According to HSE06, CsAuTe [Pmma] has a calculated lowest direct band-gap energy E_dir of 1.860 eV.
At the HSE06 level, cesium ozonide(001) surface [P2₁/c] (film thickness 3.9 Å) (remark: doubtful: the cells may differ in a second way, such as a distortion that only some of them made, so their differences needn't come from the stated change) shows a calculated lowest direct band-gap energy E_dir of 0.524 eV.
At the HSE06 level, a 2D form of Mo₂SeTe₃ [P2/m] (1-layer) shows a calculated lowest direct band-gap energy E_dir of 1.579 eV and a hole effective mass mh* harmonically averaged over directions of 0.607 mₑ.
According to HISS, MgZn₃S₄(010) surface [Cm] (film thickness 9.6 Å) has a calculated lowest direct band-gap energy E_dir of 4.376 eV. In the lab, Zn0.75Mg0.25S (alloy, P63mc) shows a band gap of 3.95 eV (film, 300 K, optical transmission).
According to optB86b-vdW, Zn₂OS [I4̄2d] has a calculated lowest direct band-gap energy E_dir of 1.137 eV.
At the LDA level, a 2D form of silicon monosulfide [Cmc2₁] (2L) (remark: doubtful: the gap is so narrow that the bands may be crossed or inverted) shows a calculated lowest direct band-gap energy E_dir of 0.027 eV.
At the GW (G0W0@r2SCAN) level, trirutile-type MgBi₂O₆(001) surface (film thickness 9.8 Å) shows a calculated lowest direct band-gap energy E_dir of 2.402 eV. When bulk MgBi2O6 (P42/mnm) is measured, the band gap is 1.8 eV (powder, optical band gap).
At the rev-vdW-DF2 level, Cd3Zn2Te5 [I-4m2] shows a calculated lowest direct band-gap energy E_dir of 0.725 eV. When Zn0.40Cd0.60Te (alloy, F-43m) is measured, the band gap is 1.84 eV (film, 4.5 K, exciton photoluminescence plus binding energy).
At the MS0 level, AlZrTaO₆(100) surface [P4₂nm] (film thickness 9.3 Å) shows a calculated lowest direct band-gap energy E_dir of 3.575 eV.
At the HSEsol level, TlCuTiTe₃ [P2₁/m] shows a calculated lowest direct band-gap energy E_dir of 0.636 eV.
According to r²SCAN, the (110) surface of BeZnTe2 [I-42d] (8.3 Å film) has a calculated lowest direct band-gap energy E_dir of 2.643 eV.
At the HISS level, the (110) surface of ZnPo [F-43m] (6.7 Å film) shows a calculated lowest direct band-gap energy E_dir of 1.985 eV.
At the HISS level, Ga₂Al₂NP₃(010) surface [Cm] (film thickness 5.5 Å) shows a calculated lowest direct band-gap energy E_dir of 1.624 eV.
According to HSE06, the (11-20) surface of SnGe4Se2Te3 [R3m] (8.3 Å film) has a calculated lowest direct band-gap energy E_dir of 1.201 eV.
According to HSE06, potassium dichloroiodate(001) surface [C2/c] (film thickness 13.0 Å) has a calculated lowest direct band-gap energy E_dir of 3.613 eV.
At the HSE06@PBE level, a sheet of InGaS2 [P63mc] (1 layer) shows a calculated lowest direct band-gap energy E_dir of 2.947 eV.
According to HSE06, the (010) surface of Mg2Zn3SSe4 [Cm] (4.0 Å film) has a calculated lowest direct band-gap energy E_dir of 3.780 eV.
According to HISS+SOC, LaYCu₂O₄ [P3̄m1] has a calculated lowest direct band-gap energy E_dir of 4.513 eV and a hole effective mass mh* harmonically averaged over directions of 2.744 mₑ.
According to HSE06, perovskite strontium hafnium sulfide(100) surface [Pnma] (film thickness 10.6 Å) has a calculated lowest direct band-gap energy E_dir of 2.534 eV.
At the HSE06 level, the (001) surface of Ca3N2 [C2/m] (15.1 Å film) (remark: doubtful: the gap is so narrow that the bands may be crossed or inverted) shows a calculated lowest direct band-gap energy E_dir of 0.360 eV. In the lab, bulk Ca3N2 (α, anti-bixbyite, Ia-3) shows a band gap of 1.55 eV.
At the PBEsol level, Sr2ZnO2I2 [I4/mmm] shows a calculated lowest direct band-gap energy E_dir of 2.554 eV.
According to HSE06, CsAc₂F₇(100) surface [Cmmm] (film thickness 11.6 Å) has a calculated lowest direct band-gap energy E_dir of 7.448 eV.
At the vdW-DF-cx level, RhNbO₄(001) surface [P2/c] (film thickness 10.2 Å) shows a calculated lowest direct band-gap energy E_dir of 0.554 eV.
According to HSE12+SOC, the (010) surface of Sc3GaN4 [C2/m] (6.2 Å film) has a calculated lowest direct band-gap energy E_dir of 2.864 eV.
According to HSE06, RbK₂NbO₄(100) surface [I4̄2m] (film thickness 11.8 Å) has a calculated lowest direct band-gap energy E_dir of 4.420 eV.
According to HSE12, SrSnS₂(100) surface [Pmn2₁] (film thickness 10.4 Å) has a calculated lowest direct band-gap energy E_dir of 1.369 eV.
At the HSE06 level, YCuO3 [Pbcm] shows a calculated lowest direct band-gap energy E_dir of 2.922 eV.
At the HSE06 level, Li2CaI4 [C2/m] shows a calculated lowest direct band-gap energy E_dir of 5.119 eV and a hole effective mass mh* harmonically averaged over directions of 0.837 mₑ.
According to HISS, the (110) surface of Tl2Cu2GeTe4 [Fmm2] (12.4 Å film) has a calculated lowest direct band-gap energy E_dir of 1.466 eV.
At the TASK level, RbBeCl₃ [Cmc2₁] shows a calculated lowest direct band-gap energy E_dir of 8.911 eV.
According to HSE06@PBE, MgInBr₃(001) surface [Pnma] (film thickness 7.6 Å) has a calculated lowest direct band-gap energy E_dir of 3.997 eV.
At the HSE06 level, La4CoCl5 [C2/m] shows a calculated lowest direct band-gap energy E_dir of 0.636 eV.